Calculated properties

Calculations on Fe6PtPd (C2/m) (C2/m order) with MACE-MPA-0 (machine-learned potential) yield an elastic Debye temperature θD of 290.5 K.

Calculations on tetragonal sodium cadmium gallium oxide NaCd₂GaO₄ (I-42m, no. 121) with GGA-PBEsol yield an elastic Debye temperature θD of 270.2 K.

With GGA-PBEsol, we obtain for tetragonal Ac₂HfN₂O₂ (I4/mmm, no. 139) an elastic Debye temperature θD of 373.3 K.

With optB88-vdW, we obtain for MnCo2Al (Fm-3m) an elastic Debye temperature θD of 549.2 K.

Calculations on orthorhombic SrSiOSe₂ (P2₁2₁2₁, no. 19) with HSE yield an elastic Debye temperature θD of 256.7 K.

Calculations on monoclinic indium chromium gallium fluoride InCrGaF₆ (C2, no. 5) with HSE yield an elastic Debye temperature θD of 224.6 K.

Calculations on TaV2Ni6Hg3 (Cmmm) (on the lattice of TaV2Ni6Zn3) with GGA-PBEsol yield an elastic Debye temperature θD of 380.9 K.

With PET-MAD-S 1.6 (machine-learned potential), we obtain for orthorhombic strontium silver arsenide SrAgAs (Immm, no. 71) an elastic Debye temperature θD of 249.3 K. In experiments on SrAgAs (P63/mmc), the Debye temperature is 220 K (single crystal, calorimetric, low-temperature Cp/T fit with T^3 and T^5 terms).

With PET-OMat-S (machine-learned potential), we obtain for monoclinic SrPt₂Zn₃ intermetallic (C2/m, no. 12) an elastic Debye temperature θD of 169.8 K.

Calculations on tetragonal rubidium lithium mercury selenide RbLiHgSe₂ (I-4m2, no. 119) with r²SCAN yield an elastic Debye temperature θD of 166.5 K.

Calculations on orthorhombic CrRu₃ intermetallic (Pmmn, no. 59) with GGA-PBEsol yield an elastic Debye temperature θD of 560.8 K.

Calculations on monoclinic Sr₃Al₂Sn₄ intermetallic (C2/m, no. 12) with GGA-PBEsol yield an elastic Debye temperature θD of 226.0 K.

Calculations on orthorhombic PdAu₄ intermetallic (Immm, no. 71) with GGA-PBEsol yield an elastic Debye temperature θD of 167.3 K.

With r²SCAN, we obtain for monoclinic Sr₂CdO₂I₂ (C2/m, no. 12) an elastic Debye temperature θD of 189.7 K.

Calculations on monoclinic GaAlPSb (P2/m, no. 10) with PET-OMAD-S (machine-learned potential) yield an elastic Debye temperature θD of 268.0 K.

Calculations on monoclinic cobalt titanium telluride CoTi₂Te₄ (C2/m, no. 12) with GGA-PBEsol yield an elastic Debye temperature θD of 306.9 K.

With r²SCAN, we obtain for trigonal mercury lead selenide HgPbSe (P3m1, no. 156) an elastic Debye temperature θD of 103.5 K.

Calculations on monoclinic iridium tin selenide IrSnSe₄ (P2/m, no. 10) with r²SCAN+D3(BJ) yield an elastic Debye temperature θD of 232.7 K.

With GGA-PBEsol, we obtain for rhombohedral BaPdAuGa intermetallic (R3m, no. 160) an elastic Debye temperature θD of 182.6 K.

Calculations on orthorhombic CaFeOS (Cmc2₁, no. 36) with MACE-MPA-0 (machine-learned potential) yield an elastic Debye temperature θD of 332.8 K.

Calculations on trigonal MnTaNb intermetallic (P3m1, no. 156) with GGA-PBEsol yield an elastic Debye temperature θD of 342.4 K.

Calculations on tetragonal Li₅PTe (P4/mmm, no. 123) with r²SCAN yield an elastic Debye temperature θD of 424.5 K.

With r²SCAN+rVV10, we obtain for ScS (P63/mmc) an elastic Debye temperature θD of 560.6 K.

Calculations on orthorhombic Cs₆O₂ClBr (Cmmm, no. 65) with GGA-PBEsol yield an elastic Debye temperature θD of 123.4 K.